DFT results

Formula; Symmetry; Case; Method; Remark; Volume [Å³ per atom]; lab value
Nb₃Zr₂C₂N₃; I4mm; -1.5% biaxial strain in the (100) plane; PET-MAD-S 1.6 (machine-learned potential); -; 11.4; -
ZrMoSe₄; P-6m2; -2% biaxial strain in the (0001) plane; GFN1-xTB (tight binding); doubtful: it relaxed to a cell whose proportions differ from the given one's by over 8%; 21.3; -
Pd₂CaP₂; I4/mmm; +2% biaxial strain in the (001) plane; PET-OMat-S (machine-learned potential); -; 17.3; -
ZrMo3N4; C2/m; -; PET-OMat-S (machine-learned potential); -; 10.7; -
wurtzite GaP; P63mc; -2% biaxial strain in the (10-10) plane; LDA; -; 19.5; unstrained GaP (F-43m): volume 20.24 Å³/atom (diffraction)
CuAl; R-3m; +1.5% uniaxial strain along [0001]; PBE; -; 13.9; unstrained CuAl (C2/m): volume 14.03 Å³/atom (diffraction)
NbTiSr₂O₆; P4/mmm; +3% uniaxial strain along [100]; SevenNet-0 (machine-learned potential); -; 13.2; -
Sn₂WSe₆; C2/m; -; optB88-vdW; -; 26.0; -